DFT results

Within HSE06@PBE, the (110) face of cubic CdTe (F-43m) (13.8-Å-thick slab) is found to have an electron affinity χ of 3.67 eV. Experiment gives CdTe (cubic, F-43m) an electron affinity of 4.28 eV.

Within optB88-vdW, SnMoS2Se2 (P3m1) is found to have a density of electronic states g(E) within roughly 0.4 eV on either side of the Fermi level of 0.212 states/eV per atom.

A sheet of TaMoS4 was studied in PBEsol, where its density of electronic states g(E) within roughly 0.4 eV on either side of the Fermi level equals 0.430 states/eV per atom.

The (110) face of B2 AlRu (4.2-Å-thick slab) was studied in LDA, where its mean nearest-neighbour (NN) spacing equals 2.548 Å, its slab thickness d between the centres of the outermost atoms equals 2.162 Å and its min. internuclear distance equals 2.548 Å.

The (11-20) face of Ga4AlP5 (R3m) (7.7-Å-thick slab) was studied in vdW-DF-cx, where its electron affinity χ equals 4.14 eV.

Within PBEsol, substitutional C on the B site in AlB2-type NbB2 (doped with 12.5% carbon and biaxially strained by +1.2% in the (0001) plane) is found to have a lattice parameter a of 3.133 Å, a c of 3.273 Å, a mean distance between the dopant and its 3 nearest neighbours of 1.753 Å and a relative variation of the volume per atom of 0.548 %.

RuRhAl2 (P4/mmm) was studied in PBEsol (remark: doubtful: the average over energy may be far from the value at the Fermi level itself, and can even change the other way), where its density of electronic states g(E) within roughly 0.4 eV on either side of the Fermi level equals 0.494 states/eV per atom.

Within PBE+D3, the (11-20) surface of CdHgSeTe (R3m) (6.7 Å film) is found to have an ionization potential (IP) of 5.13 eV.

The (11-20) face of GaAlO3 (R3c) (7.4-Å-thick slab) was studied in HSE06@PBE, where its electron affinity χ equals 4.59 eV.

A 2D form of alpha-SnO (P4/nmm) (thickness 1 layer) was studied in LDA, where its electron affinity χ equals 2.74 eV. Measurements on SnO (P4/nmm) find an electron affinity of 3.8 eV (printed film about 4 nm thick, UPS).

Within GLLB-SC, a 2D form of beta-GaSe (P6_3/mmc) (thickness 1 layer) is found to have a calculated lowest direct band-gap energy E_dir of 3.418 eV. When bulk GaSe (P63/mmc) is measured, the smallest direct gap is 1.97 eV (powder, diffuse reflectance).

Substitutional vanadium on the Nb site in TaNb2Co3 (P4/mmm) (on 1 of 8 sublattice sites) was studied in PBEsol, where its substitution energy equals 0.03 eV.

Within PBEsol, Al4N3P (P3m1) is found to have a lattice parameter a of 3.265 Å and a c of 10.81 Å.

Within r2SCAN+rVV10, a 2D form of BiInSb2Te6 (Cm) (thickness 1 layer) (remark: doubtful) is found to have a calculated lowest direct band-gap energy E_dir of 0.862 eV.

NaBiSn2O6 (R3) was studied in MACE-MPA-0 (machine-learned potential), where its bulk modulus B0 equals 109 GPa.

Within PBE, the (100) surface of tetragonal SrHfO3 (I4/mcm) (5.8 Å film) is found to have an electron affinity χ of 1.83 eV.